Simulation summary

Q: What does GLLB-SC give for AgSnGaF6 (space group P3, trigonal) ((0001) biaxial strain, ε∥ = +3%, ε⊥ = 0)?
A: The calculated direct gap Eg,dir is 5.567 eV.

Q: What does r²SCAN give for InNbO4 (space group C2/m) (remark: without LO-TO splitting)?
A: The highest-frequency Γ mode without LO–TO splitting is 896 cm^-1.
Experimentally, InNbO4 (P2/c) has a highest zone-centre phonon of 817 cm⁻¹ (powder, Raman spectroscopy).

Task: estimate the GGA-PBEsol result for VMnGa (space group I4mm, tetragonal).
Answer: density of electronic states g(E) within roughly 0.2 eV on either side of the Fermi level 1.047 states/eV per atom, mean Fermi speed 2.094 10⁵ m/s, modulus of rigidity (Hill average) 93.81 GPa, VRH-averaged elastic modulus E 243.4 GPa, C11 318.1 GPa and C12 154.4 GPa

Q: What does PBE0-1/3 give for CsYCdCl6 (space group P312, trigonal)?
A: The calculated direct gap Eg,dir is 7.081 eV, the modulus of rigidity (Hill average) is 5.48 GPa, the VRH-averaged elastic modulus E is 14.53 GPa, the C11 is 28.50 GPa, the C12 is 14.64 GPa and the C13 is 9.26 GPa.

Q: What does GGA-PBEsol give for Cd5SnS4Se2 (space group P-3m1, trigonal) (remark: without LO-TO splitting)?
A: The highest-frequency Γ mode without LO–TO splitting is 250 cm^-1.

Task: estimate the LDA result for MgAgCl3 (space group P-31m, trigonal) ((11-20) biaxial strain, ε∥ = +2.4%, ε⊥ = 0).
Answer: calculated energy gap 3.11 eV

Task: estimate the PBEsol+DMFT result for V3Re2WP6 (space group P-31m, trigonal).
Answer: calculated energy gap 0.00 eV

Task: estimate the r2SCAN+D3(BJ)-ATM result for MgZn5GeO8 (space group Immm, orthorhombic).
Answer: relative permittivity εr (electronic contribution, averaged over directions) 3.977 and long-wavelength index of refraction (isotropic average) 1.994

Task: estimate the GGA-PBEsol result for Ti2Se (space group P6_3/mmc, hexagonal) (lattice parameters set to Hf2Se values) (remark: doubtful).
Answer: electrical resistivity at 300 K 120.8 μΩ-cm

Task: estimate the GGA-PBEsol result for MgGa2TiO6 (space group R3, rhombohedral).
Answer: formation energy from the elements -2.44 eV per atom

Task: estimate the HSE result for Al4NPAs2 (space group Pm, monoclinic).
Answer: formation energy from the elements -0.65 eV per atom

Task: estimate the AM05 result for BaAsF (space group Cmcm) (remark: doubtful).
Answer: density of electronic states g(E) within roughly 0.2 eV on either side of the Fermi level 0.168 states/eV per atom

Task: estimate the r²SCAN result for Ti5VC6 (space group P-3m1, trigonal).
Answer: electrical resistivity at 300 K 47.9 μΩ-cm

Task: estimate the RS-DDH result for Sr2CdBr6 (space group P-31m, trigonal) (pressurized to 1.5 GPa).
Answer: calculated energy gap 5.38 eV

Q: What does r²SCAN give for ordered CuAl0.5Ga0.5Te2 (space group I-4, tetragonal) (remark: doubtful)?
A: The εs is 11.8.

Q: What does r²SCAN give for Sc2PbSnO6 (space group R3, rhombohedral)?
A: The calculated energy gap is 2.81 eV.

Q: What does GGA-PBEsol give for Al2C (space group P-3m1, trigonal)?
A: The formation energy from the elements is 0.25 eV per atom.

Q: What does GGA-PBEsol give for MoNi3 (space group I4/mmm) (on the lattice of MoPt3)?
A: The mean NN distance is 2.732 angstrom and the average nearest-neighbor distance at the 12-coordinate Ni site is 2.764 angstrom.

Q: What does r²SCAN give for Sr2SSe (space group P4/mmm)?
A: The lattice parameter a is 4.357 angstrom, the cell parameter along the c axis is 6.163 angstrom, the D_calc is 4.062 g/cm3 and the mean NN distance is 3.081 angstrom.

Task: estimate the LDA result for CaGe (space group Cmcm, orthorhombic).
Answer: mean atomic volume 23.2 Å³/atom

Task: estimate the r²SCAN result for TiAs (space group P-6m2, hexagonal) ((0001) biaxial strain, ε∥ = -3%, ε⊥ = 0).
Answer: calculated energy gap 0.00 eV
In experiments on unstrained TiAs (P63/mmc), the band gap is 0 eV (metallic, no gap).

Task: estimate the HSE result for β′-MoO3 (space group P2_1/c, monoclinic) (under biaxial strain of +2% in the (001) plane).
Answer: calculated energy gap 2.36 eV
As measured, unstrained MoO3 (α, orthorhombic) has a band gap of 3.0 eV (bulk, approximate value).

Task: estimate the GGA-PBEsol result for chalcopyrite AgAlSe2 (space group I-42d) (-2% uniaxial strain along [100]).
Answer: strain energy 1.043 meV atom⁻¹ and σ_uniaxial (tensile > 0) -0.678 GPa

Task: estimate the HSE result for Hf3Zr2TiAu3Cu3 (space group Cmm2, orthorhombic).
Answer: formation energy from the elements -0.34 eV per atom

Q: What does HSE give for CsBrF2 (space group R-3m, rhombohedral) (under biaxial strain of -1.5% in the (0001) plane)?
A: The calculated energy gap is 4.74 eV.

Task: estimate the r2SCAN+SOC result for Zr3In2Al (space group P4/mmm, tetragonal).
Answer: mean atomic volume 21.0 Å³/atom

Task: estimate the LDA result for alpha-TiAu.
Answer: mean atomic volume 16.1 Å³/atom
As measured, TiAu (Pm-3m) has a volume of 17.23 Å³/atom (diffraction).

Q: What does r²SCAN give for ordered Ge0.75Sn0.25 (space group P-3m1, trigonal) (remark: metallic, and in good metals electrons carry most of the heat; the lattice part leaves out scattering by electrons, so may be too high)?
A: The frequency of the lowest Γ-point optical mode (negative values denote imaginary frequencies) is 40.27 cm^-1, the average lattice thermal conductivity at 300 K is 23.26 W/m·K, the lattice thermal conductivity κ⊥ (normal to c) at 300 K is 26.05 W/m·K, the lattice thermal conductivity in the c direction at 300 K is 17.70 W/m·K and the orientation-averaged phonon thermal conductivity at 300 K for isotopically pure material is 25.49 W/m·K.

Task: estimate the GGA-PBEsol result for RhAl5 (space group I4/mcm).
Answer: electrical resistivity at 300 K 35.2 μΩ-cm

Task: estimate the HSE result for ordered Ga0.5Al0.5P (space group Pmc2_1, orthorhombic) (remark: doubtful: it includes the strain energy of another functional's geometry).
Answer: formation energy from the elements -0.62 eV per atom

Task: estimate the PET-OMAD-S (machine-learned potential) result for CdMg2S2Se (space group Cmc21).
Answer: incompressibility 54 GPa

Q: What does LDA give for RhIn2 (space group Fm-3m, cubic)?
A: The formation energy from the elements is -0.33 eV per atom.